Simulation summary

## Cs2GaCl5 in I4mm, on the lattice of Cs2InCl5
r2SCAN+D4 results
remark: without LO-TO splitting
highest Γ-point phonon frequency: 343 1/cm

## β-gallium selenide, started as P63/mmc
PET-OMAD-S+D3(BJ) (machine-learned potential) results
V/N: 22.9 Å^3/atom
measured: volume = 24.13 Å³/atom (diffraction)

## CMoN5Nb5 in P3m1
DFT (PBEsol) results
enthalpy of formation: -1.03 eV atom⁻¹

## MoVZr2 in R-3m
HSE06 hybrid DFT results
calculated Eg: 0.00 eV

## ordered In0.2Al0.8N in R-3m, -1.6% biaxial strain in the (0001) plane
LAK results
calculated min. direct gap: 4.146 eV
measured: In0.2Al0.8N (alloy, P63mc): band gap = 4.24 eV (film, along c, 300 K, spectroscopic ellipsometry)

## Sn3Ge2Si3 in P3m1
DFT (PBEsol) results
bulk modulus B0: 59 GPa

## Al2InIr3 in P4/mmm
r2SCAN meta-GGA results
density of states within about 0.2 eV of the Fermi energy: 0.274 states/eV per atom
Drude plasma energy ħω_p averaged over directions: 5.524 eV
Drude plasma frequency for light polarized in the basal plane: 5.432 eV
ħω_p,c: 5.704 eV
orientationally averaged ρλ figure of merit: 13.86 10⁻¹⁶ Ω m²
ρλ perpendicular to the c-axis: 16.43 10⁻¹⁶ Ω m²

## Ga2S2Te in I41md, -3% uniaxial strain along [100]
HSE06 hybrid DFT results
calculated min. direct gap: 2.988 eV

## BaIn2Mg2 in I4/mmm, on the lattice of BaMg2Au2
HSE12s results
calculated Eg: 0.00 eV

## BiNaO6Sc2 in R3
DFT (PBEsol) results
lowest zone-center optical phonon frequency (negative if imaginary): 141.7 1/cm
direction-averaged optical dielectric constant: 5.041
long-wavelength index of refraction (isotropic average): 2.245
ne − no: -0.094

## Al2ZnZr2 in I4/mmm
DFT (PBEsol) results
bulk resistivity × MFP, c direction: 18.80 10⁻¹⁶ Ω m²

## ordered FeNi2Mg0.5Hg0.5N in I4/mmm
HSE06 hybrid DFT results
calculated Eg: 0.00 eV

## CSSc2 in R3m, -1% biaxial strain in the (0001) plane
r2SCAN meta-GGA results
calculated Eg: 0.45 eV

## ordered Ga0.25Al0.75As0.5P0.25Sb0.25 in Pm, +0.5% biaxial strain in the (001) plane
r2SCAN meta-GGA results
remark: without LO-TO splitting
highest Γ-point phonon frequency: 408 1/cm

## B19 TiAu in Pmma, +1.5% biaxial strain in the (001) plane, other dimensions held
r2SCAN+SOC results
net spin moment: 0.59 μB/atom

## AgRhS2 in R-3m, on the lattice of AuRhS2
HSE06 hybrid DFT results
calculated min. direct gap: 2.334 eV

## MoNbSeTe3 in P3m1, +3% biaxial strain in the (0001) plane
PBEsol+DMFT results
largest long-lived d-shell local moment in the paramagnetic state: 0.351 Bohr magnetons
maximum instantaneous local moment of a d shell: 1.809 Bohr magnetons
mass enhancement m*/m: 1.216

## Br3F2HI3Sc3 in Cm
r2SCAN+D3(BJ) results
highest phonon frequency at q = 0 for the cell used in the calculation: 957.6 1/cm
ΔH_mix relative to ScHBrI (R3m) and ScFBrI (R3m): -2.835 meV atom⁻¹

## GaN2SbSc4 in P-6m2
PET-OMat-S (machine-learned potential) results
G_VRH: 65.80 GPa
Hill-averaged Young's modulus: 163.7 GPa
elastic modulus C11: 194.8 GPa
elastic modulus C12: 75.27 GPa
elastic modulus C13: 52.25 GPa
elastic modulus C33: 210.0 GPa

## CoHfNiZr in Amm2, +1% biaxial strain in the (001) plane
r2SCAN meta-GGA results
distance from Zr to its farthest first-shell neighbor: 2.699 Å
strain component in the direction normal to (001): -1.382 %

## Ga2Mg2S3Te2 in P-3m1
MACE-MPA-0+D3(BJ) (machine-learned potential) results
remark: without LO-TO splitting
highest Γ-point phonon frequency: 423 1/cm

## ordered Hf0.25Ti0.75N in I4/mmm
HSE06 hybrid DFT results
V/N: 10.0 Å^3/atom

## AlNY3 in Pm-3m, +0.8% biaxial strain in the (111) plane
r2SCAN meta-GGA results
unit-cell parameter a: 4.788 Å
ρ: 4.655 g/cc
nearest-neighbor distance averaged over all atoms: 2.590 Å
shortest bond length from N to its first coordination sphere: 2.394 Å
distance from N to its farthest first-shell neighbor: 2.394 Å
strain component in the direction normal to (111): -0.391 %

## IrNaSe2 in R3m
r2SCAN meta-GGA results
orientation-averaged phonon thermal conductivity at 300 K: 6.006 W m-1 K-1
in-plane (⊥ c) lattice thermal conductivity at 300 K: 8.315 W m-1 K-1
c-axis phonon thermal conductivity κph at T = 300 K: 1.389 W m-1 K-1
mean κ_lat of the monoisotopic crystal at T = 300 K: 6.062 W m-1 K-1

## 2H-tungsten diselenide, -3% uniaxial strain along [0001]
r2SCAN+D3(BJ) results
elastic strain energy: 3.797 meV atom⁻¹
applied uniaxial stress (σ > 0 for tension): -2.044 GPa

## P2Se5 in Fdd2, on the lattice of As2Se5
MS0 results
calculated min. direct gap: 2.537 eV

## AlInS2Se2Zn in C2
MS1 results
V/N: 24.8 Å^3/atom

## LiO6Pb2Sc in R3, +0.8% uniaxial strain along [11-20]
r2SCAN+rVV10 results
elastic strain energy: 0.377 meV atom⁻¹
applied uniaxial stress (σ > 0 for tension): 1.219 GPa

## nickel monosilicide (NiSi) in Pmmn
DFT (PBEsol) results
remark: without LO-TO splitting
highest Γ-point phonon frequency: 417 1/cm
measured: NiSi (Pnma): highest zone-centre phonon = 398 cm⁻¹ (film, Raman scattering at room temperature)

## dhcp Pd in P63/mmc, +1.6% uniaxial strain along [11-20]
GFN1-xTB (tight binding) results
remark: without LO-TO splitting
highest Γ-point phonon frequency: 190 1/cm

## InAlSTe in Pm, +0.5% biaxial strain in the (001) plane
PET-OMAD-S+D3(BJ) (machine-learned potential) results
V/N: 23.7 Å^3/atom

## In3Al3PN5 in P3m1
DFT (PBEsol) results
elastic modulus C33: 256.6 GPa
elastic modulus C44: 38.98 GPa
νH: 0.333
calculated Vickers hardness (empirical relation): 7.586 GPa
longitudinal wave velocity of the polycrystalline aggregate: 6.244 km/s
shear sound speed (polycrystalline): 3.122 km/s